First-principles data

compound  space group  case  theory  remark  result  expt.
NiSi2Se5F  Cmmm  -  r²SCAN+rVV10  -  mass per unit volume 4.00 g cm⁻³; energy relative to competing phases 195 meV/atom; E<sub>coh</sub> per atom 3.89 eV per atom; density of states at the Fermi level 0.25 per eV per atom  -
SrSnTa2O8  C2/c  no spin  r²SCAN+rVV10  -  mass per unit volume 7.68 g cm⁻³; E<sub>coh</sub> per atom 6.66 eV per atom  -
β-Li3PO4  Pmn21  -  G0W0 with the Bethe-Salpeter equation (from r²SCAN)  -  energy of the lowest-lying direct excitonic state at the G₀W₀+BSE level 8.72 eV; calculated excitonic binding energy entering the optical bandgap 1.31 eV  -
ZrNi<sub>3</sub>P  #139  -  r²SCAN+rVV10  -  net magnetic moment μ 0.0 Bohr magnetons per atom  -
TeSe<sub>5</sub>  #5  -  HSE06  -  calculated energy gap 1.4 eV  -
BaZn<sub>3</sub>O<sub>4</sub>  #4  -  r2SCAN  -  mass per unit volume 5.95 g cm⁻³; energy relative to competing phases 63 meV/atom; E<sub>coh</sub> per atom 4.11 eV per atom  -
VNi<sub>3</sub>P<sub>3</sub>  #36  -  r²SCAN+rVV10  -  mean atomic volume 12 Å3/atom  -
TiNb<sub>2</sub>O<sub>4</sub>  #166  -  r²SCAN+U  -  mean atomic volume 14 Å3/atom  -
Sc2Pd5Bi3  Pm  -  r²SCAN+rVV10  -  mean atomic volume 21 Å3/atom  -
Mg<sub>3</sub>Sb<sub>2</sub>  #142  -  r²SCANh  -  mean atomic volume 29 Å3/atom  Mg3Sb2 (P-3m1): volume 26.18 Å³/atom (diffraction)
Mn<sub>2</sub>VS<sub>4</sub>  #65  -  r²SCAN+rVV10  the magnetic order is undecided  energetic preference for ferromagnetism over the lowest-lying alternative ordering -25.7 meV per magnetic atom  -
FeTe  #194  -  r2SCAN  -  mean atomic volume 21 Å3/atom  volume 17.67 Å³/atom (diffraction)
LaTaCuSi  Cmmm  -  r2SCAN  -  mean atomic volume 20 Å3/atom  -
Ti4GeN3  P63/mmc  -  r2SCAN  -  mass per unit volume 5.73 g cm⁻³; energy relative to competing phases 10 meV/atom; E<sub>coh</sub> per atom 6.24 eV per atom; density of states at the Fermi level 0.45 per eV per atom  -
Bi<sub>6</sub>FeNb<sub>3</sub>O<sub>18</sub>  #1  -  HSE06  -  mean atomic volume 14 Å3/atom  -
CuSnO<sub>3</sub>  #167  -  r²SCAN+rVV10  -  mean atomic volume 11 Å3/atom  -
SrLaPt  #59  -  r²SCAN+rVV10  -  bulk modulus B<sub>0</sub> 26 GPa  -
IrAlSi  #62  (100) facet  r2SCAN  -  WF 4.7 eV  -
Ga3Se4  Pnma  -  r²SCAN+rVV10  -  net magnetic moment μ 0.0 Bohr magnetons per atom  -
ZrP<sub>2</sub>O<sub>5</sub>F<sub>4</sub>  #11  -  diffusion Monte Carlo on cohesion (with LDA's fixed nodes)  -  DMC atomization energy per atom 5.58 eV per atom  -
WMo<sub>6</sub>Re<sub>2</sub>C<sub>9</sub>  #187  -  r2SCAN  -  bulk modulus B<sub>0</sub> 385 GPa  -
Hf<sub>5</sub>BAs<sub>3</sub>  #193  -  r2SCAN  -  bulk modulus B<sub>0</sub> 154 GPa  -
trogtalite (CoSe<sub>2</sub>)  -  double counting: fixed, bands: r2scan, kelvin: 600  r²SCAN+DMFT at 600 K with a fixed double counting, paramagnetic  -  gap in the paramagnetic DMFT spectral function 0.0 eV; largest dynamically screened local magnetic moment along a single axis in the paramagnetic phase (DMFT) 0.73 μ_B  CoSe2 (pyrite, Pa-3): band gap 0 eV (a metal, no gap)
CuAu5Se3  P-1  -  r²SCAN+rVV10  -  mass per unit volume 11.58 g cm⁻³; energy relative to competing phases 41 meV/atom; E<sub>coh</sub> per atom 3.52 eV per atom; density of states at the Fermi level 0.31 per eV per atom  -